Computed values

Bi2InTe4 (#166) | r2SCAN+rVV10 | atomic volume: 33 A^3/atom
GaSbO3 (#148) | r2SCAN+D4 | atomic volume: 15 A^3/atom
LuY2Fe3Al3 (R-3m) | r2SCAN | atomic volume: 18 A^3/atom
RbFe(O2)(S2O6) (#10) | HSE06 | atomic volume: 15 A^3/atom
thallium cadmium fluoride (#167) | HSE06 | atomic volume: 17 A^3/atom
Th2ReTe (#194) | PBE | atomic volume: 30 A^3/atom
CoTeO3 (Pnma) | r2SCAN+rVV10 | atomic volume: 12 A^3/atom
Li2Cl3 (#12) | r2SCAN | atomic volume: 19 A^3/atom
RbLuTe2 (R-3m) | r2SCAN | atomic volume: 36 A^3/atom
ThNi2 (#65) | PBE | atomic volume: 18 A^3/atom [observed: ThNi2 (P6/mmm): volume 17.47 Å³/atom (diffraction)]
CaAu (#62) | PBE | atomic volume: 26 A^3/atom
YScAs (#139) | PBE | atomic volume: 22 A^3/atom